{"compound": "Sn₃Si₃C₄Ge₂", "space_group": "P3m1", "system": "+0.5% uniaxial strain along [1-100]", "method": "rev-vdW-DF2", "lattice parameter a [Å]": 3.364, "length of lattice vector c [Å]": 20.72, "volumetric mass density [g cm⁻³]": 5.200, "average nearest-neighbor distance ⟨dNN⟩ [Å]": 2.086, "shortest bond length from C to its first coordination sphere [Å]": 1.794, "longest C–X distance (X = first-shell neighbor) [Å]": 2.100}
{"compound": "Ta₂O₅", "space_group": "Cmmm", "system": "+1.6% biaxial strain in the (001) plane, other dimensions held", "method": "SCAN", "directionally averaged hole effective mass (harmonic mean) [m0]": 2.182}
{"compound": "NiRuGeSi", "space_group": "Pmn2₁", "system": "-2% uniaxial strain along [100]", "method": "r2SCAN meta-GGA", "lattice parameter a [Å]": 3.034, "b-axis lattice constant [Å]": 5.538, "length of lattice vector c [Å]": 6.323, "volumetric mass density [g cm⁻³]": 8.144, "average nearest-neighbor distance ⟨dNN⟩ [Å]": 2.361, "shortest bond length from Ge to its first coordination sphere [Å]": 2.393}
{"compound": "Au", "space_group": "Im-3m", "experimental value": "Au (Fm-3m): volume 16.88 Å³/atom (293 K, diffraction)", "method": "EAM (force field)", "atomic volume [Å^3/atom]": 17.3}
{"compound": "PtHfS₂Te₂", "space_group": "Pm", "system": "-1% biaxial strain in the (001) plane", "method": "rev-vdW-DF2", "D(E) averaged from about 0.2 eV below to about 0.2 eV above EF [states/eV per atom]": 0.215, "strain energy [meV per atom]": 1.479, "mean biaxial stress (tension positive) [GPa]": -0.875}
{"compound": "L12 Rh₃Ta", "space_group": "Pm3̄m", "method": "DFT (PBE)", "remark": "without LO-TO splitting", "highest Γ-point phonon frequency [cm⁻¹]": 219}
{"compound": "Sn₃Si₄Ge₇", "space_group": "R3m", "system": "+1% biaxial strain in the (0001) plane", "method": "CHGNet 0.3.0 (machine-learned potential)", "remark": "doubtful: it relaxed to a cell whose proportions differ from the given one's by over 8%", "atomic volume [Å^3/atom]": 25.2}
{"compound": "zinc-blende Si₀.₅Ge₀.₅", "system": "-0.8% biaxial strain in the (110) plane", "method": "GFN1-xTB (tight binding)", "strain energy [meV per atom]": 1.463, "mean biaxial stress (tension positive) [GPa]": -1.213}
{"compound": "ZnMgNBr", "space_group": "R3m", "method": "DFT-LDA", "calculated Eg (direct) [eV]": 1.232}
{"compound": "HfSc₂SrO₆", "space_group": "R32", "method": "r2SCAN meta-GGA", "remark": "doubtful: it includes the strain energy of another functional's geometry", "formation energy per atom [eV atom⁻¹]": -3.50}
{"compound": "Al₃B₅Sb₈", "space_group": "P3m1", "method": "r²SCAN+rVV10", "calculated Eg [eV]": 0.00}
{"compound": "Nb₂CN", "space_group": "P4/mmm", "method": "AM05", "D(E) averaged from about 0.2 eV below to about 0.2 eV above EF [states/eV per atom]": 0.413, "mean Fermi velocity ⟨vF⟩ [10⁵ m/s]": 8.371}